DFT results

| formula | space group | case | functional | remark | result | experimental value |
|---|---|---|---|---|---|---|
| hexagonal CoTiGe | P-62m | - | GGA-PBEsol | the magnetic order is undecided | maximum atomic magnetic moment μ_max 0.27 μ_B; net magnetization 0.00 T; absolute spin polarisation at the Fermi level 0.0 %; energy advantage of parallel spin alignment over the best alternative arrangement -2 meV per magnetic atom | - |
| tetragonal Tl2NaKSe4 | I422 | - | r²SCAN+rVV10 | without LO-TO splitting | highest phonon wavenumber at q = 0 (without LO–TO splitting) 202 cm^-1 | - |
| Rb2NaTlF6 | Fm-3m | - | HSE | - | computed VBM–CBM gap 5.69 eV | - |
| tetragonal SnNaS2 | I-42m | - | r²SCAN | - | theoretical density 3.74 g/cc; energy relative to the most stable decomposition products 108 meV per atom; cohesion energy 3.35 eV per atom | - |
| monoclinic AlHgCuBr6 | C2 | - | the Wannier-Mott model (on r²SCAN's masses and permittivity) | - | E_b (Wannier-Mott) 0.409 eV; exciton radius in the hydrogenic Wannier-Mott model 4.8 Å | - |
| monoclinic BeAsP | P21 | - | HSE | - | atomic volume 18.7 A^3/atom | - |
| hexagonal SnKSb | P63mc | - | r²SCAN+rVV10 | - | maximum eigenvalue of the hole effective-mass tensor 2.13 m_0; vertical energy spacing from the valence band edge to the next band below 0.69 eV; minimum CB to CB+1 separation ΔE_min around the CBM 0.63 eV; minimum splitting between the top two valence bands near the VBM 0.52 eV; valence-band complexity factor 7.4 | - |
| tetragonal HgMg2 | P4/nmm | - | r²SCAN, from the optical spectrum | - | intraband plasma frequency 7.45 eV | - |
| orthorhombic ReAsSe | Pmn21 | - | r²SCAN+rVV10 | - | theoretical density 10.64 g/cc; energy relative to the most stable decomposition products 96 meV per atom; cohesion energy 4.78 eV per atom; density of states at the Fermi level 0.03 per eV per atom | - |
| cubic Tc2TiSc | Fm-3m | - | GGA-PBEsol | - | ΔE_f -0.23 eV per atom | - |
| tetragonal AuPd4RbP2 | I4/mmm | - | r²SCAN | - | magnetic moment 0.00 μB/atom | - |
| rhombohedral LuLiS2 | R-3m | temperature: 300 | Boltzmann equation in PET-MAD, on a structure that the potential relaxed and DFT didn't | - | ratio of coherences' conductivity κ_C to total lattice thermal conductivity at 300 K (Boltzmann equation, machine-learned force field) 5 %; 4-phonon scattering normalised by total scattering for heat-transporting modes at 300 K (phonon Boltzmann equation, MLFF) 14 %; phonon MFP at 50% of cumulative κ_L at 300 K from the Boltzmann transport equation with an MLIP 15.7 nm | - |
| cubic Pb2K2O3 | I213 | - | r²SCAN | - | high-frequency dielectric constant 4.69; lowest optic-mode frequency ω_opt,min 56 cm^-1; frequency of the highest optical mode at the Γ point (LO–TO splitting included) 618 cm^-1; vibrational frequency of potassium moving in phase with its own copies 133 cm^-1 | - |
| B2SeS | P63mc | - | r²SCAN | - | computed VBM–CBM gap 2.49 eV | - |
| K2PtP2 | Cmcm | - | DD-r²SCANH with spin-orbit coupling | - | DD-r2SCANH minimum direct gap minus fundamental gap 0.09 eV | - |
| tetragonal Pd2NiZr | P4/mmm | - | GGA-PBEsol | - | ΔE_f -0.68 eV per atom | - |
| SiH2 | Cmcm | - | r²SCAN+rVV10 | - | magnetic moment 0.00 μB/atom | - |
| rhombohedral Nb2TiB4C | R-3m | - | the learned potential PET-MAD, at its own relaxed structure and not DFT's | - | volume V after geometry optimisation with a machine-learned force field 9.53 A^3/atom; MLIP formation energy (MLIP-relaxed structures) -0.894 eV per atom; energy relative to competing phases from a machine-learning potential at its own optimized geometries -5 meV per atom | - |
| orthorhombic SrCeO3 (strontium cerium oxide) | Pnma | temperature: 300 | Boltzmann equation in PET-OMat, on a structure that the potential relaxed and DFT didn't | - | ratio of coherences' conductivity κ_C to total lattice thermal conductivity at 300 K (Boltzmann equation, machine-learned force field) 23 %; 4-phonon scattering normalised by total scattering for heat-transporting modes at 300 K (phonon Boltzmann equation, MLFF) 14 %; phonon MFP at 50% of cumulative κ_L at 300 K from the Boltzmann transport equation with an MLIP 14.0 nm | - |
| rhombohedral Y3Li4S5 | R-3m | - | r²SCAN+rVV10, from the optical spectrum | - | intraband plasma frequency 3.37 eV | - |
| α-divanadium pentoxide | Pmmn | - | r²SCAN | - | atomic volume 12.7 A^3/atom | volume = 12.80 Å³/atom (292 K, diffraction) |
| SrInSn | P63mc | - | PBE, from the Fermi surface | - | ⟨ω_p⟩ 3.25 eV | - |
| CaRh2 | Fd-3m | - | r²SCAN with the coupling to phonons | - | electronic heat capacity coefficient γ_el (r2SCAN functional) 23.56 mJ/(mol K²) | - |
| orthorhombic ZnCaAs4 | F222 | - | r²SCAN | - | magnetic moment 0.00 μB/atom | - |
| tetragonal LaLiSb2 | P4/nmm | element: Sb | r²SCAN | - | avg. screening shift (Sb 3d5/2) 0.23 eV | - |
| tetragonal Ga5Si11As4 | P-4m2 | - | PBEsol, at 300 K with vibrations | - | finite-temperature volume V at 300 K (DFT-PBEsol, vibrations included) 21.32 A^3/atom | - |
| monoclinic Bi2YS4Br | C2/m | - | r²SCAN+rVV10 | - | ΔE_f -1.13 eV per atom | - |
| trigonal Ga2GeS4 | P-3m1 | - | r²SCAN+rVV10 | - | computed VBM–CBM gap 1.12 eV | - |
| orthorhombic FeGeSe2 | Aem2 | - | r²SCAN | - | atomic volume 23.9 A^3/atom | - |
| trigonal In2HgSe2 | P-3m1 | - | r²SCAN+rVV10 | - | magnetic moment 0.00 μB/atom | - |
| tetragonal Cd4K3As4 | I4/mmm | - | r²SCAN | - | atomic volume 26.9 A^3/atom | - |
| LiCoAlSi | F-43m | - | r²SCAN | - | energy relative to the most stable decomposition products 64 meV per atom; density of states at the Fermi level 0.31 per eV per atom | - |